Calculated properties

1. Ge7S2SeTe4 (R3m), +0.8% (0001) biaxial strain: PBEsol E(ε) − E(0) 0.946 meV/atom, average of the two in-plane principal stresses (tension taken as positive) 0.854 GPa
2. AlIn4N4Sb (R3m): rev-vdW-DF2 V/N 17.5 Å3/atom
3. FeMnNi4Pd2 (P4/mmm): PBEsol mean density of states in a window of roughly ±0.2 eV centred on EF 0.699 states/eV per atom, spin polarisation in the vicinity of the Fermi level -39.74 %, maximum atom-resolved spin moment 3.422 μB
4. Bi2NbSi2Zr (P4mm), uniaxial strain ∥ [001]: +1.2%: vdW-DF-cx (remark: doubtful) mean density of states in a window of roughly ±0.2 eV centred on EF 0.304 states/eV per atom
5. AgCuGa4Ni6 (I4/mmm): HSE06 V/N 12.2 Å3/atom
6. C6H11F6N2P (P21/c), pressure: 2 GPa: LDA V/N 7.7 Å3/atom [measured: C6H11F6N2P (P21/c) at ambient pressure: volume = 9.88 Å³/atom (173 K, diffraction)]
7. Cr3Mn4 (I4/mmm): PET-OMat-S (machine-learned potential) formation enthalpy 0.03 eV per atom
8. Sb2SiZr6 (P-62m): LDA mean density of states in a window of roughly ±0.2 eV centred on EF 0.466 states/eV per atom
9. Fe6GaIn (P4/mmm): PBEsol+DMFT largest long-lived d-shell local moment in the paramagnetic state 2.076 μB, largest unscreened (instantaneous) d-shell local moment 2.466 μB
10. Cs3O4Tc (I-42m): r2SCAN V/N 24.2 Å3/atom
11. wurtzite gallium phosphide: LDA V/N 20.1 Å3/atom [measured: GaP (F-43m): volume = 20.24 Å³/atom (diffraction)]
12. AlB3N3P (P-6m2): r2SCAN+rVV10 hole conductivity effective mass (directional harmonic mean) 0.544 m0, median photon energy hν for optical transitions 5.733 eV